DFT results

MoNi₄ (#166) was studied in r²SCAN (remark: without LO-TO splitting), where its highest Γ-point phonon frequency equals 281 cm-1.
SrPdGe3 (I4mm) was studied in HSE06, where its ΔH_f equals -0.59 eV/atom.
Pd₂CdCu₃ (#123) was studied in r²SCAN+SOC, where its ΔH_f equals -0.10 eV/atom.
YAgNiGe2 (I-4m2) was studied in HSE06, where its calculated bandgap equals 0.00 eV.
Within r²SCAN, CdMgZnTe3 (Cc) is found to have a static k value of 9.4.
BaCa2Br6 (P-31m) (-1.2% uniaxial strain along [0001]) was studied in r²SCAN (remark: without LO-TO splitting), where its highest Γ-point phonon frequency equals 208 cm-1.
Within r²SCAN, LaCu2Zn2 (I4/mmm) (+1% biaxial strain in the (110) plane) is found to have a calculated bandgap of 0.00 eV.
Within r²SCAN+D3(BJ), GaBrI₂ (#12) (at 3 GPa) is found to have a cell volume per atom of 33.5 Å^3/atom.
ScInSe₃ (#11) was studied in GGA-PBEsol, where its hole effective mass (harmonic mean over directions) equals 0.361 m0, its polycrystalline shear modulus in the Voigt-Reuss-Hill approximation equals 13.11 GPa, its modulus of elasticity (Hill average) equals 34.33 GPa, its Poisson's ratio ν_H in the Hill approximation equals 0.310 and its longitudinal wave speed c_L in a polycrystal equals 3.102 km/s.
Zn₄SnSb (#123) was studied in vdW-DF2, where its cell volume per atom equals 26.1 Å^3/atom.
Within HISS, tetragonal zircon bismuth vanadate (+0.75% biaxial strain in the (001) plane) is found to have a cell volume per atom of 14.2 Å^3/atom. In experiments on unstrained BiVO4 (I41/amd), the volume is 14.63 Å³/atom (diffraction).
Within AM05, InGaAlN3 (Cmc21) is found to have a calculated bandgap of 1.46 eV.
Within MACE-MPA-0 (machine-learned potential), ordered Cd₀.₅Zn₀.₅SnO₂ (#6) is found to have a polycrystalline shear modulus in the Voigt-Reuss-Hill approximation of 21.26 GPa, a modulus of elasticity (Hill average) of 56.01 GPa, a Poisson's ratio ν_H in the Hill approximation of 0.317, a longitudinal wave speed c_L in a polycrystal of 3.578 km/s, a transverse elastic wave velocity in the polycrystal of 1.852 km/s and a θ_D^el of 244.7 K.
Within GGA-PBEsol, La₃AlO (#221) is found to have a N(E) within ~0.2 eV of E_F of 0.604 states/eV per atom, a Drude plasma energy ħω_p averaged over directions of 4.092 eV and a bulk resistivity × MFP, directional mean of 16.55 10⁻¹⁶ Ω m².
Within GGA-PBEsol, GaPOS₃ (#1) (+1.2% uniaxial strain along [001]) is found to have a ΔE vs. the undeformed cell of 0.275 meV per atom and a uniaxial stress (+ tensile, − compressive) of 0.362 GPa.
Within r²SCAN, MgGaInSe₂Te₂ (#5) is found to have a density of 4.815 g/cm3, an average nearest-neighbour interatomic distance of 2.548 Å, a cell parameter a of 8.430 Å, a lattice constant b of 11.78 Å, a unit-cell edge length c of 5.958 Å and a conventional unit-cell parameter β of 133.5 °.
Ag₂PtPd (#123) was studied in GGA-PBEsol, where its θ_D^el equals 253.4 K.
Li3BrICl (Cc) (+1.5% biaxial strain in the (100) plane) was studied in r²SCAN (remark: without LO-TO splitting), where its highest Γ-point phonon frequency equals 357 cm-1.
ordered Sn₀.₁₂₅Si₀.₈₇₅ (#121) (-3% biaxial strain in the (001) plane, other dimensions held) was studied in rev-vdW-DF2, where its ΔE vs. the undeformed cell equals 25.19 meV per atom and its mean in-plane stress σ_∥ (positive = tensile) equals -6.487 GPa.
CdAsSe3 (R-3) (on the lattice of CdPSe3) was studied in rVV10 (remark: without LO-TO splitting), where its highest Γ-point phonon frequency equals 272 cm-1.
Within r²SCAN, KCaBiI₆ (#149) (-0.8% biaxial strain in the (0001) plane) is found to have a ΔE vs. the undeformed cell of 0.444 meV per atom and a mean in-plane stress σ_∥ (positive = tensile) of -0.190 GPa.
Within LDA, 1T-tantalum ditelluride (#164) is found to have a N(E) within ~0.2 eV of E_F of 0.596 states/eV per atom and a mean Fermi velocity ⟨v_F⟩ of 5.274 10⁵ m/s.
ordered LiBaP₀.₅As₀.₅ (#187) was studied in LDA, where its ΔH_f equals -0.99 eV/atom.
Within GGA-PBEsol, dipotassium disulfide (#194) (remark: without LO-TO splitting) is found to have a highest Γ-point phonon frequency of 455 cm-1.